Simulation summary

Compound & Space group & Functional & Remark & Result & experiment \\
\hline
Mg2SnGeN4 & Pmn21 & r²SCAN & - & lattice thermal conductivity κa at 300 K from r2SCAN BTE calculations 58.89 W/m-K; lattice thermal conductivity along the b axis at 300 K (BTE, r2SCAN) 42.19 W/m-K; phonon thermal conductivity along the c axis at 300 K from r2SCAN Boltzmann transport calculations 54.83 W/m-K; cutoff MFP giving half of the total lattice thermal conductivity at 300 K by the BTE with the r2SCAN meta-GGA 389.5 nm; r2SCAN-BTE orientationally averaged lattice thermal conductivity at 300 K in the isotopically pure limit 57.39 W/m-K; 4ph scattering rate Γ_4ph normalised by the total rate for heat-carrying modes at 300 K (BTE with r2SCAN force constants) 2.0 % & - \\
Cd3Te2S & P3m1 & r2SCAN+rVV10 & - & lattice thermal conductivity κa at 300 K from r2SCAN BTE calculations 3.24 W/m-K; lattice thermal conductivity along the b axis at 300 K (BTE, r2SCAN) 3.24 W/m-K; phonon thermal conductivity along the c axis at 300 K from r2SCAN Boltzmann transport calculations 2.85 W/m-K; cutoff MFP giving half of the total lattice thermal conductivity at 300 K by the BTE with the r2SCAN meta-GGA 73.7 nm; r2SCAN-BTE orientationally averaged lattice thermal conductivity at 300 K in the isotopically pure limit 3.14 W/m-K; 4ph scattering rate Γ_4ph normalised by the total rate for heat-carrying modes at 300 K (BTE with r2SCAN force constants) 31.9 % & - \\
CsLuCdTe3 & Cmcm & r²SCAN & - & lattice thermal conductivity κa at 300 K from r2SCAN BTE calculations 1.34 W/m-K; lattice thermal conductivity along the b axis at 300 K (BTE, r2SCAN) 0.33 W/m-K; phonon thermal conductivity along the c axis at 300 K from r2SCAN Boltzmann transport calculations 0.84 W/m-K; cutoff MFP giving half of the total lattice thermal conductivity at 300 K by the BTE with the r2SCAN meta-GGA 11.6 nm; r2SCAN-BTE orientationally averaged lattice thermal conductivity at 300 K in the isotopically pure limit 0.84 W/m-K; 4ph scattering rate Γ_4ph normalised by the total rate for heat-carrying modes at 300 K (BTE with r2SCAN force constants) 16.4 % & - \\
SrCa2O3 & P-3m1 & r²SCAN & - & lattice thermal conductivity κa at 300 K from r2SCAN BTE calculations 9.52 W/m-K; lattice thermal conductivity along the b axis at 300 K (BTE, r2SCAN) 9.52 W/m-K; phonon thermal conductivity along the c axis at 300 K from r2SCAN Boltzmann transport calculations 8.25 W/m-K; cutoff MFP giving half of the total lattice thermal conductivity at 300 K by the BTE with the r2SCAN meta-GGA 32.1 nm; r2SCAN-BTE orientationally averaged lattice thermal conductivity at 300 K in the isotopically pure limit 9.18 W/m-K; 4ph scattering rate Γ_4ph normalised by the total rate for heat-carrying modes at 300 K (BTE with r2SCAN force constants) 6.4 % & - \\
AgMg2GaSe4 & I-42m & r²SCAN & - & lattice thermal conductivity κa at 300 K from r2SCAN BTE calculations 2.55 W/m-K; lattice thermal conductivity along the b axis at 300 K (BTE, r2SCAN) 2.55 W/m-K; phonon thermal conductivity along the c axis at 300 K from r2SCAN Boltzmann transport calculations 2.44 W/m-K; cutoff MFP giving half of the total lattice thermal conductivity at 300 K by the BTE with the r2SCAN meta-GGA 67.4 nm; r2SCAN-BTE orientationally averaged lattice thermal conductivity at 300 K in the isotopically pure limit 2.56 W/m-K; 4ph scattering rate Γ_4ph normalised by the total rate for heat-carrying modes at 300 K (BTE with r2SCAN force constants) 24.3 % & - \\
Ba6ThO8 & Fm-3m & r²SCAN & - & lattice thermal conductivity κa at 300 K from r2SCAN BTE calculations 1.60 W/m-K; lattice thermal conductivity along the b axis at 300 K (BTE, r2SCAN) 1.60 W/m-K; phonon thermal conductivity along the c axis at 300 K from r2SCAN Boltzmann transport calculations 1.60 W/m-K; cutoff MFP giving half of the total lattice thermal conductivity at 300 K by the BTE with the r2SCAN meta-GGA 5.6 nm; r2SCAN-BTE orientationally averaged lattice thermal conductivity at 300 K in the isotopically pure limit 1.60 W/m-K; 4ph scattering rate Γ_4ph normalised by the total rate for heat-carrying modes at 300 K (BTE with r2SCAN force constants) 16.3 % & - \\
LiGaTeS & I212121 & r²SCAN & - & lattice thermal conductivity κa at 300 K from r2SCAN BTE calculations 4.52 W/m-K; lattice thermal conductivity along the b axis at 300 K (BTE, r2SCAN) 4.89 W/m-K; phonon thermal conductivity along the c axis at 300 K from r2SCAN Boltzmann transport calculations 5.87 W/m-K; cutoff MFP giving half of the total lattice thermal conductivity at 300 K by the BTE with the r2SCAN meta-GGA 63.8 nm; r2SCAN-BTE orientationally averaged lattice thermal conductivity at 300 K in the isotopically pure limit 5.23 W/m-K; 4ph scattering rate Γ_4ph normalised by the total rate for heat-carrying modes at 300 K (BTE with r2SCAN force constants) 9.6 % & - \\
Cu2ZnGeSeS3 & Cm & r²SCAN & - & lattice thermal conductivity κa at 300 K from r2SCAN BTE calculations 7.94 W/m-K; lattice thermal conductivity along the b axis at 300 K (BTE, r2SCAN) 6.92 W/m-K; phonon thermal conductivity along the c axis at 300 K from r2SCAN Boltzmann transport calculations 7.08 W/m-K; cutoff MFP giving half of the total lattice thermal conductivity at 300 K by the BTE with the r2SCAN meta-GGA 206.0 nm; r2SCAN-BTE orientationally averaged lattice thermal conductivity at 300 K in the isotopically pure limit 7.28 W/m-K; 4ph scattering rate Γ_4ph normalised by the total rate for heat-carrying modes at 300 K (BTE with r2SCAN force constants) 12.4 % & - \\
BaGe2O5 & Cmce & r²SCAN & - & lattice thermal conductivity κa at 300 K from r2SCAN BTE calculations 6.53 W/m-K; lattice thermal conductivity along the b axis at 300 K (BTE, r2SCAN) 5.24 W/m-K; phonon thermal conductivity along the c axis at 300 K from r2SCAN Boltzmann transport calculations 2.40 W/m-K; cutoff MFP giving half of the total lattice thermal conductivity at 300 K by the BTE with the r2SCAN meta-GGA 37.0 nm; r2SCAN-BTE orientationally averaged lattice thermal conductivity at 300 K in the isotopically pure limit 4.76 W/m-K; 4ph scattering rate Γ_4ph normalised by the total rate for heat-carrying modes at 300 K (BTE with r2SCAN force constants) 5.0 % & - \\
LiTl5O8 & F-43m & r²SCAN & without scattering by electrons & lattice thermal conductivity κa at 300 K from r2SCAN BTE calculations 3.12 W/m-K; lattice thermal conductivity along the b axis at 300 K (BTE, r2SCAN) 3.12 W/m-K; phonon thermal conductivity along the c axis at 300 K from r2SCAN Boltzmann transport calculations 3.12 W/m-K; r2SCAN-BTE orientationally averaged lattice thermal conductivity at 300 K in the isotopically pure limit 3.12 W/m-K; κL along the highest-κ direction at 300 K (r2SCAN, BTE) 3.12 W/m-K & - \\
PbB4O7 & Pmn21 & r²SCAN & - & lattice thermal conductivity κa at 300 K from r2SCAN BTE calculations 6.41 W/m-K; lattice thermal conductivity along the b axis at 300 K (BTE, r2SCAN) 10.58 W/m-K; phonon thermal conductivity along the c axis at 300 K from r2SCAN Boltzmann transport calculations 9.94 W/m-K; cutoff MFP giving half of the total lattice thermal conductivity at 300 K by the BTE with the r2SCAN meta-GGA 11.7 nm; r2SCAN-BTE orientationally averaged lattice thermal conductivity at 300 K in the isotopically pure limit 9.16 W/m-K; 4ph scattering rate Γ_4ph normalised by the total rate for heat-carrying modes at 300 K (BTE with r2SCAN force constants) 11.4 % & - \\
K2HgSnSe4 & I-42m & r²SCAN & - & lattice thermal conductivity κa at 300 K from r2SCAN BTE calculations 0.44 W/m-K; lattice thermal conductivity along the b axis at 300 K (BTE, r2SCAN) 0.44 W/m-K; phonon thermal conductivity along the c axis at 300 K from r2SCAN Boltzmann transport calculations 1.15 W/m-K; cutoff MFP giving half of the total lattice thermal conductivity at 300 K by the BTE with the r2SCAN meta-GGA 8.2 nm; r2SCAN-BTE orientationally averaged lattice thermal conductivity at 300 K in the isotopically pure limit 0.69 W/m-K; 4ph scattering rate Γ_4ph normalised by the total rate for heat-carrying modes at 300 K (BTE with r2SCAN force constants) 18.0 % & - \\
Al2SiTe & I-42d & r2SCAN+rVV10 & - & lattice thermal conductivity κa at 300 K from r2SCAN BTE calculations 16.66 W/m-K; lattice thermal conductivity along the b axis at 300 K (BTE, r2SCAN) 16.66 W/m-K; phonon thermal conductivity along the c axis at 300 K from r2SCAN Boltzmann transport calculations 14.97 W/m-K; cutoff MFP giving half of the total lattice thermal conductivity at 300 K by the BTE with the r2SCAN meta-GGA 194.2 nm; r2SCAN-BTE orientationally averaged lattice thermal conductivity at 300 K in the isotopically pure limit 16.91 W/m-K; 4ph scattering rate Γ_4ph normalised by the total rate for heat-carrying modes at 300 K (BTE with r2SCAN force constants) 8.1 % & - \\
NaGaP & C2/m & r²SCAN & - & lattice thermal conductivity κa at 300 K from r2SCAN BTE calculations 6.51 W/m-K; lattice thermal conductivity along the b axis at 300 K (BTE, r2SCAN) 7.24 W/m-K; phonon thermal conductivity along the c axis at 300 K from r2SCAN Boltzmann transport calculations 3.12 W/m-K; cutoff MFP giving half of the total lattice thermal conductivity at 300 K by the BTE with the r2SCAN meta-GGA 36.8 nm; r2SCAN-BTE orientationally averaged lattice thermal conductivity at 300 K in the isotopically pure limit 5.57 W/m-K; 4ph scattering rate Γ_4ph normalised by the total rate for heat-carrying modes at 300 K (BTE with r2SCAN force constants) 8.0 % & - \\
SrMo2O4(AsO4)2 & P21/c & r²SCAN & - & lattice thermal conductivity κa at 300 K from r2SCAN BTE calculations 2.27 W/m-K; lattice thermal conductivity along the b axis at 300 K (BTE, r2SCAN) 1.13 W/m-K; phonon thermal conductivity along the c axis at 300 K from r2SCAN Boltzmann transport calculations 1.48 W/m-K; cutoff MFP giving half of the total lattice thermal conductivity at 300 K by the BTE with the r2SCAN meta-GGA 6.0 nm; r2SCAN-BTE orientationally averaged lattice thermal conductivity at 300 K in the isotopically pure limit 1.63 W/m-K; 4ph scattering rate Γ_4ph normalised by the total rate for heat-carrying modes at 300 K (BTE with r2SCAN force constants) 11.6 % & - \\
ScSbTe3 & Pnma & r2SCAN+rVV10 & - & lattice thermal conductivity κa at 300 K from r2SCAN BTE calculations 0.78 W/m-K; lattice thermal conductivity along the b axis at 300 K (BTE, r2SCAN) 2.17 W/m-K; phonon thermal conductivity along the c axis at 300 K from r2SCAN Boltzmann transport calculations 0.44 W/m-K; cutoff MFP giving half of the total lattice thermal conductivity at 300 K by the BTE with the r2SCAN meta-GGA 13.7 nm; r2SCAN-BTE orientationally averaged lattice thermal conductivity at 300 K in the isotopically pure limit 1.14 W/m-K; 4ph scattering rate Γ_4ph normalised by the total rate for heat-carrying modes at 300 K (BTE with r2SCAN force constants) 12.8 % & - \\
Sc4In2O & I4/mmm & r²SCAN & without scattering by electrons; metallic, and in good metals electrons carry most of the heat; the lattice part leaves out scattering by electrons, so may be too high & lattice thermal conductivity κa at 300 K from r2SCAN BTE calculations 8.47 W/m-K; lattice thermal conductivity along the b axis at 300 K (BTE, r2SCAN) 8.47 W/m-K; phonon thermal conductivity along the c axis at 300 K from r2SCAN Boltzmann transport calculations 1.99 W/m-K; r2SCAN-BTE orientationally averaged lattice thermal conductivity at 300 K in the isotopically pure limit 6.32 W/m-K; κL along the highest-κ direction at 300 K (r2SCAN, BTE) 8.47 W/m-K & - \\
CdSiP2 & I-42d & r2SCAN+rVV10 & - & lattice thermal conductivity κa at 300 K from r2SCAN BTE calculations 13.22 W/m-K; lattice thermal conductivity along the b axis at 300 K (BTE, r2SCAN) 13.22 W/m-K; phonon thermal conductivity along the c axis at 300 K from r2SCAN Boltzmann transport calculations 12.07 W/m-K; cutoff MFP giving half of the total lattice thermal conductivity at 300 K by the BTE with the r2SCAN meta-GGA 375.0 nm; r2SCAN-BTE orientationally averaged lattice thermal conductivity at 300 K in the isotopically pure limit 13.21 W/m-K; 4ph scattering rate Γ_4ph normalised by the total rate for heat-carrying modes at 300 K (BTE with r2SCAN force constants) 11.0 % & thermal conductivity 13.6 W/(m K) (295 K), thermal conductivity 13.6 W/(m K) (chalcopyrite, single crystal) \\
Zn2OS & I-42d & r²SCAN & - & lattice thermal conductivity κa at 300 K from r2SCAN BTE calculations 20.62 W/m-K; lattice thermal conductivity along the b axis at 300 K (BTE, r2SCAN) 20.62 W/m-K; phonon thermal conductivity along the c axis at 300 K from r2SCAN Boltzmann transport calculations 22.01 W/m-K; cutoff MFP giving half of the total lattice thermal conductivity at 300 K by the BTE with the r2SCAN meta-GGA 183.2 nm; r2SCAN-BTE orientationally averaged lattice thermal conductivity at 300 K in the isotopically pure limit 22.34 W/m-K; 4ph scattering rate Γ_4ph normalised by the total rate for heat-carrying modes at 300 K (BTE with r2SCAN force constants) 11.5 % & - \\
ordered inverse spinel Mg2TiO4 & - & r²SCAN & - & lattice thermal conductivity κa at 300 K from r2SCAN BTE calculations 12.63 W/m-K; lattice thermal conductivity along the b axis at 300 K (BTE, r2SCAN) 12.63 W/m-K; phonon thermal conductivity along the c axis at 300 K from r2SCAN Boltzmann transport calculations 12.71 W/m-K; cutoff MFP giving half of the total lattice thermal conductivity at 300 K by the BTE with the r2SCAN meta-GGA 100.9 nm; r2SCAN-BTE orientationally averaged lattice thermal conductivity at 300 K in the isotopically pure limit 12.76 W/m-K; 4ph scattering rate Γ_4ph normalised by the total rate for heat-carrying modes at 300 K (BTE with r2SCAN force constants) 3.2 % & - \\
Ba3Co2O9 & R-3c & r²SCAN & without scattering by spins & lattice thermal conductivity κa at 300 K from r2SCAN BTE calculations 2.94 W/m-K; lattice thermal conductivity along the b axis at 300 K (BTE, r2SCAN) 2.94 W/m-K; phonon thermal conductivity along the c axis at 300 K from r2SCAN Boltzmann transport calculations 2.12 W/m-K; r2SCAN-BTE orientationally averaged lattice thermal conductivity at 300 K in the isotopically pure limit 2.67 W/m-K; κL along the highest-κ direction at 300 K (r2SCAN, BTE) 2.94 W/m-K & - \\
stannite Cu2CdSnTe4 & - & r2SCAN+rVV10 & - & lattice thermal conductivity κa at 300 K from r2SCAN BTE calculations 5.64 W/m-K; lattice thermal conductivity along the b axis at 300 K (BTE, r2SCAN) 5.64 W/m-K; phonon thermal conductivity along the c axis at 300 K from r2SCAN Boltzmann transport calculations 4.29 W/m-K; cutoff MFP giving half of the total lattice thermal conductivity at 300 K by the BTE with the r2SCAN meta-GGA 110.8 nm; r2SCAN-BTE orientationally averaged lattice thermal conductivity at 300 K in the isotopically pure limit 5.26 W/m-K; 4ph scattering rate Γ_4ph normalised by the total rate for heat-carrying modes at 300 K (BTE with r2SCAN force constants) 19.0 % & - \\
Y3AlS6 & Pnnm & r²SCAN & - & lattice thermal conductivity κa at 300 K from r2SCAN BTE calculations 0.69 W/m-K; lattice thermal conductivity along the b axis at 300 K (BTE, r2SCAN) 0.74 W/m-K; phonon thermal conductivity along the c axis at 300 K from r2SCAN Boltzmann transport calculations 1.73 W/m-K; cutoff MFP giving half of the total lattice thermal conductivity at 300 K by the BTE with the r2SCAN meta-GGA 2.4 nm; r2SCAN-BTE orientationally averaged lattice thermal conductivity at 300 K in the isotopically pure limit 1.06 W/m-K; 4ph scattering rate Γ_4ph normalised by the total rate for heat-carrying modes at 300 K (BTE with r2SCAN force constants) 14.8 % & - \\
Ag2InGaTe2Se2 & C2 & r2SCAN+rVV10 & - & lattice thermal conductivity κa at 300 K from r2SCAN BTE calculations 0.63 W/m-K; lattice thermal conductivity along the b axis at 300 K (BTE, r2SCAN) 0.48 W/m-K; phonon thermal conductivity along the c axis at 300 K from r2SCAN Boltzmann transport calculations 0.57 W/m-K; cutoff MFP giving half of the total lattice thermal conductivity at 300 K by the BTE with the r2SCAN meta-GGA 5.4 nm; r2SCAN-BTE orientationally averaged lattice thermal conductivity at 300 K in the isotopically pure limit 0.57 W/m-K; 4ph scattering rate Γ_4ph normalised by the total rate for heat-carrying modes at 300 K (BTE with r2SCAN force constants) 32.5 % & - \\
ZnAl2O4 spinel & Fd-3m & r²SCAN & - & lattice thermal conductivity κa at 300 K from r2SCAN BTE calculations 29.19 W/m-K; lattice thermal conductivity along the b axis at 300 K (BTE, r2SCAN) 29.19 W/m-K; phonon thermal conductivity along the c axis at 300 K from r2SCAN Boltzmann transport calculations 29.19 W/m-K; cutoff MFP giving half of the total lattice thermal conductivity at 300 K by the BTE with the r2SCAN meta-GGA 109.2 nm; r2SCAN-BTE orientationally averaged lattice thermal conductivity at 300 K in the isotopically pure limit 30.04 W/m-K; 4ph scattering rate Γ_4ph normalised by the total rate for heat-carrying modes at 300 K (BTE with r2SCAN force constants) 2.9 % & thermal conductivity 27.3 W/(m K) (ceramic, 97.0% dense, xenon flash) \\
B-phase VO2 & - & r²SCAN & without scattering by electrons or spins & lattice thermal conductivity κa at 300 K from r2SCAN BTE calculations 7.54 W/m-K; lattice thermal conductivity along the b axis at 300 K (BTE, r2SCAN) 9.87 W/m-K; phonon thermal conductivity along the c axis at 300 K from r2SCAN Boltzmann transport calculations 7.31 W/m-K; r2SCAN-BTE orientationally averaged lattice thermal conductivity at 300 K in the isotopically pure limit 8.27 W/m-K; κL along the highest-κ direction at 300 K (r2SCAN, BTE) 9.87 W/m-K & VO2 (P21/c): thermal conductivity 3.5 W/(m K) (polycrystal, 99% dense, 295 K, laser flash) \\
Mg3Ga2Se6 & R3 & r²SCAN & - & lattice thermal conductivity κa at 300 K from r2SCAN BTE calculations 4.38 W/m-K; lattice thermal conductivity along the b axis at 300 K (BTE, r2SCAN) 4.38 W/m-K; phonon thermal conductivity along the c axis at 300 K from r2SCAN Boltzmann transport calculations 4.64 W/m-K; cutoff MFP giving half of the total lattice thermal conductivity at 300 K by the BTE with the r2SCAN meta-GGA 88.4 nm; r2SCAN-BTE orientationally averaged lattice thermal conductivity at 300 K in the isotopically pure limit 4.54 W/m-K; 4ph scattering rate Γ_4ph normalised by the total rate for heat-carrying modes at 300 K (BTE with r2SCAN force constants) 8.3 % & - \\